First-principles data

Sb (R-3m) by HSE03 -> DOS near E_F (about ±0.2 eV) 0.142 states/eV per atom
tetragonal MgHg₂ZnTe₄ (magnesium mercury zinc telluride) (P-4m2, no. 115), uniaxial [001] strain of +1% by CHGNet 0.3.0 (machine-learned potential) -> E_strain 0.054 meV atom⁻¹, uniaxial tensile stress (negative in compression) 0.051 GPa
Hg2MgTe3 (I4/mmm) by MACE-MPA-0 (machine-learned potential) -> second-order elastic constant C44 8.86 GPa, ν_H 0.266, aggregate compressional wave velocity V_P 2.178 km/s, shear sound speed (polycrystalline) 1.230 km/s, θ_D from the mean sound velocity 131.6 K
monoclinic Sn₂MoS₄Se₂ (C2/m, no. 12), (001) plane strained biaxially by -1% by rev-vdW-DF2 -> net magnetization 0.10 μ_B/atom
Ti3V3Ir2 (R32) by HSE06 hybrid DFT -> DOS near E_F (about ±0.2 eV) 0.573 states/eV per atom
triclinic C₃H₅NS₂ (P-1, no. 2) by MACE-MPA-0+D3(BJ) (machine-learned potential) -> cell volume per atom 11.5 A^3/atom [experimental value: volume 11.34 Å³/atom (120 K, diffraction)]
triclinic SrSbS₄ (P-1, no. 2), (001) plane strained biaxially by +1.5% by r2SCAN meta-GGA -> directional harmonic mean hole mass ⟨1/m_h*⟩⁻¹ 1.351 m₀, E_strain 1.142 meV atom⁻¹, half-trace of the in-plane stress tensor (compression negative) 0.482 GPa
monoclinic ordered TiS₀.₅Se₁.₅ (P2₁/m, no. 11) by rVV10 -> E_f -1.04 eV per atom
orthorhombic Cu₃MnTe₂Se₂ (Cmm2, no. 35) by HSE06 hybrid DFT -> cell volume per atom 23.8 A^3/atom
monoclinic C₉H₁₀As₂ (P2₁, no. 4) by rVV10 -> lowest zone-center optical phonon frequency (negative if imaginary) 21.73 cm⁻¹
monoclinic C₆H₃F₃ (C2/c, no. 15) by HSE06+D3 -> CBM effective mass 3.05 m₀
Cu2Au2In3Sn (Pmm2) by MS-PBEl -> DOS near E_F (about ±0.2 eV) 0.316 states/eV per atom
hexagonal ZrO (P-62m, no. 189), (0001) plane strained biaxially by +0.5% by PET-MAD-S 1.6 (machine-learned potential) -> E_strain 0.717 meV atom⁻¹, half-trace of the in-plane stress tensor (compression negative) 1.774 GPa
monoclinic Bi₂Sb₂Se₃Te₃ (Pm, no. 6) by r2SCAN meta-GGA -> cell volume per atom 31.7 A^3/atom
monoclinic PtPd₂Se₆ (platinum palladium selenide) (C2/m, no. 12) by rev-vdW-DF2 -> DOS near E_F (about ±0.2 eV) 0.360 states/eV per atom
monoclinic intermetallic Nb₂CrMn₃Ir₆ (C2/m, no. 12) by DFT-LDA (remark: doubtful: it includes the strain energy of another functional's geometry) -> E_f -0.30 eV per atom